Simulation summary

crystal  space group  system  method  remark  result  expt.
cubic Ir2Ca  Fd-3m  on the lattice of SrIr2  MS2  -  N(E) within ~0.2 eV of E_F 1.018 states/eV per atom  -
cubic Ga3BAs4  P-43m  -  PBEsol  -  ρ 5.292 g/cm³; mean nearest-neighbour distance 2.261 angstrom; lattice constant a 5.463 angstrom; average distance between Ga and its 4 nearest neighbours 2.446 angstrom; average distance between B and its 4 nearest neighbours 2.150 angstrom  -
cubic Mo2NbW  Fm-3m  -  r²SCAN  doubtful  electron-phonon coupling parameter 0.279  -
cubic In2Zn  Fm-3m  -  PBEsol  -  E_f 0.04 eV/atom  -
Mo2RuCu  P4mm  -  PBE  -  N(E) within ~0.2 eV of E_F 1.028 states/eV per atom; mean Fermi velocity ⟨v_F⟩ 2.508 10⁵ m/s  -
cubic beryllium molybdate  F-43m  -  PBEsol  -  electron band mass 4.02 m0  -
hcp Y  P63/mmc  -  LDA  -  lowest zone-center optical phonon frequency (negative if imaginary) 85.96 cm-1  -
Li3Sb  Fm-3m  -  PBEsol  -  V/N 17.0 A^3/atom  volume = 17.75 Å³/atom (diffraction)
tetragonal NbHfC2  I41/amd  -  r²SCAN  -  V/N 11.8 A^3/atom  -
rhombohedral BAlN2  R-3m  -  PET-OMAD-S (machine-learned potential)  doubtful: the cell is unstable against strain in DFT  c11 381.0 GPa; c12 484.6 GPa; c13 56.90 GPa; c33 812.2 GPa; c44 57.87 GPa  -
GaBP2  P3m1  -  PBEsol  -  modulus of rigidity (Hill average) 81.64 GPa; VRH Young's modulus 197.0 GPa; c11 218.2 GPa; c12 52.33 GPa; c13 41.28 GPa  -
breithauptite (NiSb)  P63/mmc  +3% uniaxial strain along [0001], other dimensions held  PBEsol  without LO-TO splitting  maximum zone-center phonon frequency (no LO-TO splitting) 230 cm-1  -
orthorhombic SnSiO4  Cmmm  -  PBE  -  electron band mass 0.27 m0  -
half-Heusler NiScSb  F-43m  +0.75% biaxial strain in the (001) plane  vdW-DF-cx  -  E(ε) − E(0) 1.565 meV/atom; mean in-plane stress σ_∥ (positive = tensile) 1.756 GPa  -
zinc-blende cadmium(II) sulfide  -  +3% biaxial strain in the (001) plane  Stillinger-Weber (force field)  -  E(ε) − E(0) 15.65 meV/atom; mean in-plane stress σ_∥ (positive = tensile) 3.231 GPa  -
trigonal GaSrSiH  P3m1  -  SCAN  -  computed minimum direct band gap 1.432 eV  -
trigonal Al2LaSb2  P-3m1  on the lattice of LaAl2Ge2  rSCAN  -  N(E) within ~0.2 eV of E_F 0.563 states/eV per atom  -
rhombohedral AlInN2  R3m  -  HSE06@PBE  -  computed bandgap 1.93 eV  Al0.5In0.5N (alloy, wurtzite, P63mc): optical gap = 2.56 eV (film, sputtered on sapphire, degenerate n-type 10^20-10^21 cm-3, Burstein-Moss shifted)
RhPtCu2  P4/mmm  -  PBE  -  N(E) within ~0.2 eV of E_F 1.255 states/eV per atom; mean Fermi velocity ⟨v_F⟩ 2.681 10⁵ m/s; spin polarization near the Fermi level -34.36 %; highest spin magnetic moment among all atomic sites 0.696 μB  -
cubic Ga3InSb4  P-43m  -  HSEsol  doubtful: it includes the strain energy of another functional's geometry  energy relative to the composition-weighted average of GaSb and InSb in their F-43m forms 15.18 meV/atom  -
tetragonal AlNbC  P4/nmm  -  PBEsol  -  ρλ along the c-axis 15.67 10⁻¹⁶ Ω m²  -
tetragonal Zn2HgSSe2  I-4m2  -  WC  doubtful: it includes the strain energy of another functional's geometry  E_f -0.54 eV/atom  -
HgPb3F8  Pm-3m  -  PET-OMAD-S (machine-learned potential)  -  V/N 16.3 A^3/atom  -
zinc-blende ZnS  F-43m  +1.6% biaxial strain in the (001) plane  LDA  -  electron band mass 0.16 m0  unstrained ZnS (zincblende, F-43m): electron mass = 0.34 m_e (average mass at zone centre)